DFT results

Calculations on 2H-LiNbSe2 [P63/mmc] with r²SCAN, of the electrons alone yield an optical refractive index of 3.569 and a n_max − n_min of 1.221.
Calculations on CdSbSe2I [C2/m] with DFT-r2SCAN yield a magnetic moment per atom of 0.0 Bohr magnetons per atom.
Calculations on alpha-HC(NH2)2SnI3 [Amm2] with HSE06 with spin-orbit coupling yield a single-axis share of the spin texture at the conduction band minimum in HSE06 of 99 %, a CB-edge spin splitting Δc from HSE06 of 33 meV, a CBM split-off energy calculated with HSE06 of 0.507 eV, an energy gap Eg from the HSE06 hybrid functional with spin–orbit interaction of 0.42 eV, a HSE06 share of the spin texture along one axis near the VBM of 62 % and a VB-edge spin splitting Δv from HSE06 of 0.000 meV.
With r²SCAN+rVV10, we obtain for PbCuSF [P4/nmm] an E_f of -1.2 eV atom⁻¹.
Calculations on LiCrS2 [P-3m1] with DFT-r2SCAN yield a computed E_gap of 1.8 eV.
Calculations on Ag2MgF4 [I4/mmm] with DFT-r2SCAN yield a pressure dependence of the mean index of refraction d⟨n⟩/dP of 3.65 10⁻³ per GPa, a max. stress optical coefficient (SOC) of 5.76 per TPa, a largest longitudinal-mode acousto-optic figure of merit of 2.50 10⁻¹⁵ s³/kg and a largest Brillouin scattering figure of merit n⁷p²/ρv of 43.1 10⁻⁹ m² s/kg.
With DFT-r2SCAN, we obtain for Pd3Ag5Cd8 [Pmm2] a fraction of incident solar radiation absorbed by a flat surface of 18 %, a plasmonic figure of merit −ε′/ε″ at 633 nm of 3.24, a reflectivity R(λ = 633 nm) of 86 %, a daylight transmittance at a film thickness of 10 nm of 54 %, a reflectance difference between polarizations at 633 nm of 18 points and a median-to-maximum ratio of the plasma frequencies along the three principal axes of 0.91.
Calculations on RbZnSb3O6 [P3] with DFT-r2SCAN yield a mass density of 4.45 g/cc, a formation energy with respect to competing phases of 160 meV per atom and a cohesive energy per atom of 3.84 eV atom⁻¹.
Calculations on AuGaCl4 [Cmcm] with r²SCAN, of the electrons alone, at long wavelengths yield a n_max − n_min of 0.084 and an optical refractive index of 1.835.
Calculations on ordered PdTe0.5Se0.5 [R3m] with optB86b-vdW yield an E_f of -0.2 eV atom⁻¹.
Calculations on Mn5C2 [C2/c] (spin polarisation off) with DFT-r2SCAN yield an atomic volume of 9 A^3/atom. In the lab, Mn5C2 (C2/c) shows a volume of 9.66 Å³/atom (298 K, diffraction).
With DFT-HSE06, we obtain for CaTaO3(OH) [Pc] a computed direct gap Eg^dir of 4.66 eV and a computed fundamental gap including spin–orbit effects of 4.63 eV.
Calculations on Li2ZrBi2 [P-3m1] with r²SCAN+rVV10 yield a magnetic moment per atom of 0.0 Bohr magnetons per atom.
With DFT-PBEsol, we obtain for ordered Zr0.75Ti0.25N [Pm-3m] a phonon-limited resistivity along the most conductive direction at room temperature of 16.91 μΩ cm, a ratio of the largest to the smallest principal resistivity of 1.00 and a resistivity of a square wire of width 8 nm at room temperature of 22.4 μΩ cm.
With HSE06, intrinsic part, bands filled at 300 K, we obtain for TaBi2 [C2/m] a spin Hall conductivity (HSE06) of -221 ħ/e S/cm and an unconventional spin Hall conductivity (HSE06, spin polarisation along the spin flow) of 410 ħ/e S/cm.
Calculations on ScTaO3F2 [Pba2] with at 0 K, r²SCAN yield a largest component of the clamped Pockels tensor of 43.57 pm/V, a clamped (n³r)_max of 356.7 pm/V and a maximum clamped EO figure of merit n³r/εr (εr in the field direction) of 11.73 pm/V.
Calculations on CdGa2Te4 [I-42m] with r²SCAN+rVV10 yield an E_f of -0.4 eV atom⁻¹.
With DFT-PBEsol, we obtain for La2TaON3 [I4mm] an atomic volume of 15 A^3/atom.
With DFT-r2SCAN, we obtain for CaMgAsH [P3m1] a magnetic moment per atom of 0.0 Bohr magnetons per atom.
With r²SCAN, for the best-conducting or the mean polarisation, we obtain for NaSrHg2 [Fm-3m] a first plasmon energy Ep (best-conducting or mean polarisation) of 2.92 eV.
With DFT-r2SCAN, we obtain for LaCu3Se3 [P-31m] a conduction-band effective mass of 1.04 m_0.
With a calculation of effective masses (r²SCAN on HSE06+D3's structure, without spin-orbit coupling), we obtain for CuSH [P-3m1] an energy separation between the VBM and the opposite-spin valence band edge of 0.00 eV.
Calculations on MgInGaTe4 [I-4] with r²SCAN+rVV10 yield a mass density of 5.13 g/cc, a formation energy with respect to competing phases of 9 meV per atom and a cohesive energy per atom of 3.08 eV atom⁻¹.
Calculations on Li2RhGa [F-43m] with DFT-PBEsol yield a phonon-limited resistivity along the most conductive direction at room temperature of 7.90 μΩ cm, a ratio of the largest to the smallest principal resistivity of 1.00 and a resistivity of a square wire of width 8 nm at room temperature of 21.7 μΩ cm.